Computed values

Calculations on trigonal InGaAl₄P₆ (space group P3m1) (-2% biaxial strain in the (0001) plane) with r²SCAN yield a volume of 20.7 Å³/atom.
Calculations on ordered Cs$_{0.5}$Na$_{0.5}$S (space group Imm2) with HSE yield a volume of 38.2 Å³/atom.
Calculations on Mg4CuGa (space group I422) with GGA-PBEsol yield a volume of 18.8 Å³/atom.
With GGA-PBEsol, we obtain for the Hf-Au compound HfAu (space group P4/nmm) a volume of 18.7 Å³/atom.
With r2SCAN+rVV10+SOC, we obtain for La10CuAu (space group I4/mmm) a volume of 31.9 Å³/atom.
Calculations on fluorite-type lutetium dihydride with HISS+SOC yield a volume of 10.5 Å³/atom. Experimentally, it has a volume of 10.62 Å³/atom (diffraction).
Calculations on MnGaO3 (space group P63/mmc) with optB86b-vdW yield a volume of 10.5 Å³/atom.
With r2SCAN+SOC, we obtain for the W-Mo compound W$_5$Mo (space group Cmmm) a volume of 15.9 Å³/atom.
With r²SCAN, we obtain for Mg2NF (space group I41/amd) a volume of 10.9 Å³/atom. Experiment gives it a volume of 11.00 Å³/atom (diffraction).
With r²SCAN, we obtain for Sn$_4$PN$_7$ (space group R3) a volume of 12.2 Å³/atom.
With optB88-vdW, we obtain for Mo$_4$CoP (molybdenum cobalt phosphide) (space group I422) a volume of 14.1 Å³/atom.
Calculations on ordered Ga$_{0.75}$Al$_{0.25}$P$_{0.25}$As$_{0.75}$ (space group R3m) with PET-OMAD-S (machine-learned potential) yield a volume of 22.1 Å³/atom.
With r²SCAN, we obtain for the Au-Ag-Cd compound Au$_2$AgCd (space group P4/mmm) a volume of 18.1 Å³/atom.
Calculations on the Li-Zn compound Li$_3$Zn (space group P6$_3$/mmc) with SevenNet-l3i5 (machine-learned potential) yield a volume of 16.6 Å³/atom.
Calculations on chalcopyrite zinc silicon phosphide (space group I-42d) (biaxially strained by +2% in the (100) plane) with r²SCAN yield a volume of 19.3 Å³/atom.
With GGA-PBEsol, we obtain for GaAl4P2As3 (space group I-4m2) (+1.5% uniaxial strain along [110]) a volume of 21.9 Å³/atom.
With r²SCAN, we obtain for BeMg3SeTeS2 (space group Cm) a volume of 23.7 Å³/atom.
Calculations on YNi$_2$Ge (yttrium nickel germanide) (space group R-3m) with BLYP yield a volume of 17.6 Å³/atom.
With GGA-PBEsol, we obtain for BaSbAsO$_6$ (space group P312) (pressure: 8 GPa) a volume of 13.7 Å³/atom.
Calculations on Mg3ZnO4 (space group Pmmm) with SCAN+rVV10 yield a volume of 9.3 Å³/atom.
With rigid-ion Morse (force field), we obtain for tetragonal BTO (biaxially strained by -0.8% in the (110) plane) a volume of 12.7 Å³/atom. Experiment gives unstrained BaTiO3 (P4mm) a volume of 12.85 Å³/atom (diffraction).
With MACE-MPA-0+D3(BJ) (machine-learned potential), we obtain for ZrSn2S2Se4 (space group P3m1) a volume of 24.4 Å³/atom.
With r2SCAN+D3(BJ), we obtain for fluorosulfonyl azide (N$_3$SO$_2$F) (space group Cc) (remark: doubtful: two programs disagree under rVV10) a volume of 13.9 Å³/atom.
With BEEF-vdW, we obtain for ordered Al$_{0.5}$In$_{0.5}$P$_{0.25}$As$_{0.25}$Sb$_{0.5}$ (space group Cm) a volume of 29.2 Å³/atom.